TiSnS2Se2 (C2/m), sheet, 1 layer by LDA -> calculated band gap 0.00 eV
orthorhombic ordered W$_{0.5}$Mo$_{0.5}$ (No. 74), (010) surface, 8.9-Å-thick slab by PBEsol (remark: doubtful) -> density of states within about 0.2 eV of the Fermi level 0.922 states/eV per atom
rock-salt PbSe (Fm-3m), neutral Pb-on-Se antisite, 32-atom cell by r2SCAN -> mean outward shift of the defect site's first shell of neighbours 0.083 Å, largest shift of a host atom 0.083 Å
monoclinic Mg$_{2}$SnSiN$_{4}$ (No. 5), substitutional Al impurity at the Sn site, sublattice concentration 1/4 by PBE (remark: doubtful) -> substitution energy -1.22 eV
Sc2TaNbO8 (Immm), (001) surface, 6.8 Å film by revPBE (remark: doubtful: it includes the strain energy of another functional's geometry) -> surface energy 0.22 J/m²
monoclinic ordered GeS$_{0.2}$Te$_{0.8}$ (No. 8) by MACE-MPA-0 (machine-learned potential) -> shear modulus (Hill average) 13.10 GPa, Young's modulus (Hill average) 34.25 GPa, Poisson's ratio (Hill average) 0.308, longitudinal speed of sound in a polycrystal 2.917 km/s, transverse speed of sound in a polycrystal 1.538 km/s, elastic Debye temperature 170.3 K
tetragonal Th$_{2}$Al (No. 140), (101) surface, 9.0-Å-thick slab by r2SCAN -> work function 3.19 eV
delafossite InCuO$_{2}$, (10-10) surface, 4.8-Å-thick slab by PBE -> surface energy 1.30 J/m²
trigonal Ga$_{2}$AlPAs$_{2}$ (No. 156), (11-20) surface, 8.0-Å-thick slab by PBE0@PBE -> electron affinity 3.50 eV
trigonal ordered GaSe$_{0.75}$S$_{0.25}$ (No. 156), substitutional Te impurity at the Se site (site 2 of 3), sublattice concentration 1/12 by HSE06@PBE -> calculated widest gap near the Fermi level 1.604 eV, calculated gap between filled and empty levels 1.604 eV
monoclinic ZrSnS$_{4}$ (No. 10) by PBE+D3(BJ) -> lowest optical phonon at the zone centre (negative if imaginary) 40.52 cm⁻¹
AlPS4 (I222), I substituting for S, 4.17% I by HSE06 (remark: doubtful) -> calculated widest gap near the Fermi level 1.357 eV, net spin moment of the cell 1 μB
trigonal ordered Cd$_{0.25}$Zn$_{0.75}$S (No. 156) by PBE -> calculated widest gap near the Fermi level 1.490 eV, calculated gap between filled and empty levels 1.490 eV; vs lab value: Cd0.25Zn0.75S (alloy, P63mc): band gap = 3.2 eV (film, optical absorption)
trigonal LuF$_{3}$ (lutetium fluoride) (No. 164), (11-20) surface, 3.9-Å-thick slab by PBE (remark: doubtful) -> ionization energy 8.95 eV
rhombohedral ordered InP$_{0.5}$Sb$_{0.5}$ (No. 160), (11-20) surface, 6.7-Å-thick slab by PET-OMAD-S (machine-learned potential) -> surface energy 0.49 J/m²
Ti3Cr2N5 (C2/m), (100) surface, 4.3 Å film by PBEsol -> density of states within about 0.2 eV of the Fermi level 0.688 states/eV per atom, spin polarisation near the Fermi level -3.38 %, largest spin moment on one atom 0.811 μB
Ti (Fm-3m), (001) surface, 8.1 Å film by PBE -> density of states within about 0.2 eV of the Fermi level 1.797 states/eV per atom
MgCd2Zn3O6 (R3) by LDA -> hole mass (harmonic mean over directions) 0.412 m_e
hexagonal MoN (molybdenum mononitride) (No. 194), (11-20) surface, 7.0-Å-thick slab by LDA -> density of states within about 0.2 eV of the Fermi level 0.597 states/eV per atom
monoclinic Bi$_{3}$SbS$_{2}$Te$_{2}$Se$_{2}$ (No. 8) by r2SCAN+D3(BJ) -> electron effective mass 0.27 electron masses
TaNb3S8 (Cmmm), (100) surface, 12.7 Å film by PBEsol -> density of states within about 0.2 eV of the Fermi level 0.555 states/eV per atom
orthorhombic Si$_{5}$CGe$_{4}$ (No. 44), (100) surface, 3.7-Å-thick slab by PBE -> calculated band gap 0.72 eV
tetragonal SrHBr (strontium hydride bromide) (No. 129), substitutional S impurity at the Br site, sublattice concentration 1/16 by PBE -> substitution energy 2.33 eV
rock-salt LuS (Fm-3m), (110) surface, 9.4 Å film by WC -> density of states within about 0.2 eV of the Fermi level 0.665 states/eV per atom